zinc-blende BP in F$\bar{4}$3m, #216 (at 2 GPa) was studied in GW (G0W0@PBE), where its theoretical min. direct gap equals 4.298 eV. In experiments on BP (F-43m), the smallest direct gap is 4.25 eV (film, photo- and electroreflectance).

Within HSE06@PBE, InGaAlAs$_{3}$ in Imm2, #44 (on the lattice of InGaAlP3) is found to have a theoretical min. direct gap of 1.956 eV.

famatinite-type In$_{0.25}$Ga$_{0.75}$N was studied in r2SCAN meta-GGA, where its theoretical min. direct gap equals 1.356 eV. In experiments on In0.25Ga0.75N (alloy, wurtzite, P63mc), the band gap is 2.71 eV (film, spectroscopic ellipsometry).

Within GW (G0W0@PBEsol), cubic K$_{3}$Bi is found to have a theoretical min. direct gap of 0.662 eV.

Within HSE06@PBE, CsBr$_{2}$F in P4/mmm, #123 (+3% biaxial strain in the (001) plane) is found to have a theoretical min. direct gap of 3.222 eV.

TlYS$_{2}$ in R$\bar{3}$m, #166 was studied in DFT (PBEsol), where its theoretical min. direct gap equals 2.317 eV.

Within HSE03, ordered Sc$_{0.5}$Al$_{0.5}$N in P$\bar{4}$m2, #115 (+2% biaxial strain in the (001) plane, other dimensions held) is found to have a theoretical min. direct gap of 3.950 eV.

Within GW (G0W0@PBEsol), cubic Rb$_{2}$S (at 4 GPa) is found to have a theoretical min. direct gap of 4.615 eV.

Within GW (G0W0@PBE), 2H-SnS2 in P-3m1 (+1% biaxial strain in the (0001) plane) is found to have a theoretical min. direct gap of 2.178 eV. Experimentally, unstrained SnS2 (CdI2 type, P-3m1) has a smallest direct gap of 2.88 eV (single crystal, forbidden direct transitions, optical absorption).

Within HSE06@PBE, vacancy-ordered double perovskite Rb$_{2}$SnCl$_{6}$ in Fm$\bar{3}$m, #225 (at 2 GPa) is found to have a theoretical min. direct gap of 3.714 eV. Experiment gives Rb2SnCl6 (Fm-3m) at ambient pressure an optical gap of 4.42 eV (powder, diffuse reflectance).

zinc-blende ZnSe in F$\bar{4}$3m, #216 was studied in HSEsol, where its theoretical min. direct gap equals 2.383 eV. Experiment gives it a band gap of 2.82 eV (zincblende, 0 K).

Within HSE06@PBE, orthorhombic BaCl$_{2}$ in Pnma, #62 is found to have a theoretical min. direct gap of 6.332 eV.

zinc-blende AlAs in F-43m was studied in WC, where its theoretical min. direct gap equals 1.860 eV. In experiments on it, the smallest direct gap is 3.03 eV (zincblende, 300 K, excitonic gap, high impurity content, photoluminescence).

Within GLLB-SC, B3 ZnO (at 5 GPa) is found to have a theoretical min. direct gap of 2.244 eV. Experimentally, ZnO (zinc blende, F-43m) at ambient pressure has a band gap of 3.27 eV.

cubic ZnS (at 4.5 GPa) was studied in GW (G0W0@PBE), where its theoretical min. direct gap equals 3.611 eV. Experimentally, ZnS (sphalerite, F-43m) at ambient pressure has a band gap of 3.6 eV.

Within GW (G0W0@PBEsol), B1 MgO (+1% biaxial strain in the (110) plane) is found to have a theoretical min. direct gap of 6.989 eV. When unstrained MgO (Fm-3m) is measured, the band gap is 7.8 eV.

cubic AlSb was studied in HSE06 hybrid DFT, where its theoretical min. direct gap equals 2.362 eV. Experiment gives it a smallest direct gap of 2.27 eV (300 K).

w-BN in P63mc (+1.6% biaxial strain in the (11-20) plane) was studied in mBJ, where its theoretical min. direct gap equals 9.479 eV. Experiment gives BN (hexagonal (h-BN), P63/mmc) a smallest direct gap of 6.45 eV (film, doped, 300 K, photocurrent excitation spectroscopy).

Within PBE0@PBE, antifluorite Li$_{2}$S in Fm$\bar{3}$m, #225 (-2% uniaxial strain along [111]) is found to have a theoretical min. direct gap of 6.080 eV.

Within PW91, ScInYN3 in P3m1 is found to have a theoretical min. direct gap of 2.052 eV.

anatase TiO$_{2}$ in I4$_{1}$/amd, #141 was studied in GFN1-xTB (tight binding), where its theoretical min. direct gap equals 1.776 eV. Experimentally, it has a smallest direct gap of 3.98 eV (anatase, experiment quoted from earlier work).

K4ZnAs2 in R-3m (-1% biaxial strain in the (0001) plane) was studied in HSE06@PBE, where its theoretical min. direct gap equals 1.486 eV.

CsO$_{3}$Cl in R3m, #160 (on the lattice of RbO3Cl) was studied in HSE06 hybrid DFT, where its theoretical min. direct gap equals 6.704 eV.

Within DFT-LDA, In$_{2}$AlPAs$_{2}$ in I$\bar{4}$m2, #119 is found to have a theoretical min. direct gap of 0.434 eV.